According to r²SCAN, Mg2NiO3 (space group Immm) (-1.5% uniaxial strain along [100], other dimensions held) has a magnetic moment of 0.00 μB per atom.

According to HSE06, KCP (space group Cc) has an enthalpy of formation of 0.55 eV atom⁻¹.

According to PBEsol, TaMoAuPt (space group Pmmm) has a lowest optical-branch frequency at the BZ center (negative for an imaginary mode) of 83.14 cm⁻¹.

At the HSE06 level, PtRhB$_2$ (space group F222) shows a DOS near E$_F$ (about ±0.4 eV) of 0.328 states/eV per atom and a maximum zone-centre phonon frequency ω$_{max}$ of the modelled cell of 800.4 cm⁻¹.

At the HSE06 level, V$_2$Sn (space group I4/mmm) (under 6 GPa pressure) shows a lowest optical-branch frequency at the BZ center (negative for an imaginary mode) of 194.1 cm⁻¹.

According to MACE-MPA-0 (machine-learned potential), CdMg2SO2 (space group Cm) has a mean atomic volume of 16.6 Å³/atom.

At the LDA level, Mg$_3$InGaO$_6$ (space group R3m) shows a mean atomic volume of 11.5 Å³/atom.

According to PET-MAD-S 1.6 (machine-learned potential), HfTaAl4 (space group F-43m) has a lowest optical-branch frequency at the BZ center (negative for an imaginary mode) of 121.8 cm⁻¹.

According to optB88-vdW, Cr$_6$AlSi (space group P4/mmm) (remark: doubtful) has a magnetic moment of 0.59 μB per atom.

According to PBEsol, BaPbWO$_6$ (space group P312) (remark: without LO-TO splitting) has a highest optical phonon frequency at Γ of 749 cm⁻¹.

As measured, Cd0.25Zn0.75Se (alloy, F-43m) has a band gap of 2.46 eV (film, 15 K, photoluminescence). According to r²SCAN, ordered Cd$_{0.25}$Zn$_{0.75}$Se (space group R3m) has a calculated energy band gap of 1.37 eV.

According to r²SCAN, ordered Cs$_{0.5}$Rb$_{0.5}$Te (space group Pmc2$_1$) (-2% equibiaxial strain in (001)) has a mean atomic volume of 42.4 Å³/atom.

According to PBEsol, SrCuBi (space group P-6m2) has an enthalpy of formation of -0.50 eV atom⁻¹.

At the SevenNet-l3i5+D3(BJ) (machine-learned potential) level, HfTeSe$_2$S$_2$ (space group P-1) shows a Voigt–Reuss–Hill shear modulus of 17.11 GPa, an aggregate Young's modulus Y (VRH) of 43.56 GPa, a maximum zone-centre phonon frequency ω$_{max}$ of the modelled cell of 307.1 cm⁻¹, a mixing energy relative to HfTeSe$_4$ and HfTeS$_4$ in the C2/m structure of 4.341 meV per atom and an isotropic Poisson ratio (VRH) of 0.273.

At the PBEsol level, Ba2CaTaS6 (space group C2/m) shows a Θ$_D$ (elastic) of 212.8 K.

According to HSE06, Zr$_2$InMg (space group P4/mmm) has a mean atomic volume of 22.2 Å³/atom.

At the r²SCAN level, NiAs-type SnCu (+2% equibiaxial strain in (0001)) shows a lowest optical-branch frequency at the BZ center (negative for an imaginary mode) of 100.9 cm⁻¹.

According to r²SCAN, KAu$_2$PSe$_4$ (space group I222) (under 1.5 GPa pressure) has a calculated energy band gap of 0.88 eV.

According to LDA, HgBe3S2Se2 (space group Pmm2) (-0.8% biaxial strain in the (001) plane) has a mean atomic volume of 17.4 Å³/atom.

According to PBEsol, SrAl3Si (space group I4mm) has an enthalpy of formation of -0.25 eV atom⁻¹.

At the PBEsol level, ScHf$_2$N$_2$ (space group Immm) shows a lowest optical-branch frequency at the BZ center (negative for an imaginary mode) of 148.5 cm⁻¹, an electron-phonon coupling parameter of 0.479 and a mean free path of electrons at 300 K of 5.442 nm.

According to r2SCAN+rVV10, AlBN$_2$ (space group Pm) (+3.6% equibiaxial strain in (100)) (remark: without LO-TO splitting) has a highest optical phonon frequency at Γ of 1434 cm⁻¹.

At the PBEsol level, Zr$_2$CO (space group R3m) (remark: without LO-TO splitting) shows a highest optical phonon frequency at Γ of 655 cm⁻¹.

According to PBEsol, AuAgS4 (space group P2/c) (remark: without LO-TO splitting) has a highest optical phonon frequency at Γ of 453 cm⁻¹.